Calculated properties

r²SCAN predicts that Ba₂Mn₂NiO₅ (I-4m2) has a largest atomic moment of 3.63 μB, a magnetisation of 0.00 T, a size of the spin polarisation at Fermi level of 0.0 % and a lead of parallel spins over the best other order of -30 meV per magnetic atom.

r2SCAN+U predicts that FeO₅S (P4/n) has a largest atomic moment of 3.42 μB, a magnetisation of 0.62 T, a size of the spin polarisation at Fermi level of 95 % and a lead of parallel spins over the best other order of -8 meV per magnetic atom.

r²SCAN gives CuMn₄Ru (P4/nmm) a largest atomic moment of 3.73 μB, a magnetisation of 0.00 T, a size of the spin polarisation at Fermi level of 0.0 % and a lead of parallel spins over the best other order of -321 meV per magnetic atom.

HSE predicts that CsFeO₂ (Ima2) has a largest atomic moment of 3.71 μB, a magnetisation of 0.00 T and a lead of parallel spins over the best other order of -337 meV per magnetic atom. Experimentally, CsFeO2 (Pbca) has an ordered moment of 3.9 μB (for Fe, neutron powder diffraction).

r²SCAN predicts that Ce3Ni6Si2 (Im-3m) (remark: the magnetic order is undecided) has a largest atomic moment of 0.48 μB, a magnetisation of 0.21 T and a size of the spin polarisation at Fermi level of 91 %.

GGA-PBE predicts that Cs2AgFeF6 (Fm-3m) has a largest atomic moment of 3.89 μB, a magnetisation of 0.00 T and a lead of parallel spins over the best other order of -11 meV per magnetic atom.

r2SCAN+U+rVV10 predicts that iron trichloride (C2/c) has a largest atomic moment of 3.89 μB, a magnetisation of 0.00 T and a lead of parallel spins over the best other order of -7 meV per magnetic atom. Experiment gives FeCl3 (R-3) an ordered moment of 4.3 μB (for Fe, 4.2 K).

r2SCAN+U predicts that CoAlF6 (P-1) has a largest atomic moment of 3.19 μB, a magnetisation of 0.00 T and a lead of parallel spins over the best other order of -2 meV per magnetic atom.